RbHo2Cu3S5 (Cmcm): theory against experiment

Volume: experiment: 20.47 Å³/atom (153 K, diffraction) | calculated: DFT (r2SCAN) 20.3 Å³/atom; r²SCAN+rVV10 19.93 Å³/atom